Simulation summary

[G0W0 from r2SCAN] beta-lithium metagallate, r2SCAN-optimized structure: theoretical direct gap Eg^dir = 6.20 eV [lab value: optical gap = 5.6 eV (at an unstated temperature, on a sample made by ion exchange)]
[G0W0 from HSE06] BaHgS2 (space group Pmc21), on the r2SCAN+rVV10 structure: theoretical bandgap = 2.43 eV
[HSEsol] wurtz-stannite CdCu2S4Si: theoretical bandgap = 2.36 eV [lab value: optical gap = 2.52 eV (at an unstated temperature, by diffuse reflectance spectroscopy)]
[r2SCAN] chromium monosilicide (space group P213, #198): volume per atom = 12.3 Å³ per atom [lab value: volume = 12.33 Å³/atom (diffraction)]
[r2SCAN0] orthorhombic BeSiN2 (space group Pna21): C33 = 567 GPa, C44 = 176 GPa, C66 = 204 GPa
[SCAN] CsCl-type LaAg (space group Pm-3m): volume per atom = 27.4 Å³ per atom [lab value: volume = 26.58 Å³/atom (diffraction)]
[optB86b-vdW] Bi12SiO20 (space group I23): theoretical bandgap = 2.39 eV [lab value: band gap = 3.25 eV (298 K)]
[PET-OMat (a learned potential that was trained on PBE), at its own relaxed structure and not DFT's] YCl3 (space group C2/m): E_form = -2.30 eV atom⁻¹ [lab value: formation enthalpy = -1000 kJ/mol (298 K, thermochemical tables)]
[CAM-B3LYP] alpha-BaZn2As2 (space group Pnma), on the r2SCAN structure: theoretical direct gap Eg^dir = 3.16 eV
[HSE06] AlB2-type lutetium diboride (space group P6/mmm, #191): volume per atom = 11.2 Å³ per atom [lab value: volume = 11.26 Å³/atom (diffraction)]
[BLYP] C3Fe7 (space group Pnma, #62): bulk elastic modulus = 199 GPa [lab value: C3Fe7 (hexagonal, ferromagnetic, P63mc): bulk modulus = 186 GPa (300 K, powder XRD in diamond-anvil cell)]
[G0W0 from HSE06] cotunnite-type plumbous bromide (space group Pnma, #62), at the r2SCAN+rVV10 geometry: theoretical direct gap Eg^dir = 5.01 eV [lab value: optical gap = 3.97 eV (8 K, polarized reflectance)]
[rev-vdW-DF2] BaO8SeV2 (space group Pnma, #62): volume per atom = 14.1 Å³ per atom [lab value: volume = 14.02 Å³/atom (296 K, diffraction)]
[vdW-DF-cx] AuCu3-type LuPt3: volume per atom = 16.4 Å³ per atom [lab value: volume = 16.33 Å³/atom (diffraction)]
[HSEsol] zinc-blende CdTe (space group F-43m): total (electronic + ionic) dielectric constant = 9.9 [lab value: static permittivity = 10.6 (300 K)]
[PBEsol] ilmenite-type magnesium titanium trioxide: volume per atom = 10.2 Å³ per atom [lab value: volume = 10.25 Å³/atom (diffraction)]
[HSE06] strontium dihydroxide (space group Pnma, #62): E_form = -1.89 eV atom⁻¹ [lab value: formation enthalpy = -959 kJ/mol (298 K)]
[PBEsol] YbTe (space group Fm-3m): long-wavelength transverse optical (TO) phonon frequency = 125 cm^-1 [lab value: zone-centre TO phonon = 98 cm⁻¹ (IR)]
[revPBE+D3] CoTa2O6 (space group P42/mnm) (remark: D3 may have made this false): E_form = -2.27 eV atom⁻¹
[RPBE] KGaSnSe4 (space group I222): E_form = -0.71 eV atom⁻¹
[rVV10] PrRu4P12 (space group Im-3): length of lattice vector a = 8.189 angstrom [lab value: a = 8.042 Å (filled skutterudite)]
[G0W0 from PBE] orthorhombic SrPbO3 (space group Pnma), on the r2SCAN structure: theoretical bandgap = 1.42 eV [lab value: band gap = 1.76 eV (optical)]
[G0W0 from HSE06] In2Te3 (space group Imm2), on the r2SCAN+rVV10 structure: theoretical bandgap = 1.25 eV [lab value: In2Te3 (F-43m): band gap = 1.04 eV (298 K, indirect)]
[r2SCAN] MoPt2-type Pt2V: length of lattice vector a = 2.739 angstrom, lattice constant b = 3.825 angstrom, lattice parameter c = 8.388 angstrom [lab value: a = 2.724, b = 8.302 Å (X-ray powder diffraction, on the paper's own axes)]